Computed values

- CdZn2O3 (Cm, #8), +1.2% equibiaxial strain in (001): PBEsol energy relative to the unstrained cell 1.995 meV/atom, mean in-plane stress, positive in tension 2.147 GPa
- β-TiPt: PBEsol volume 15.5 Å³ per atom [measured: volume = 16.26 Å³/atom (diffraction)]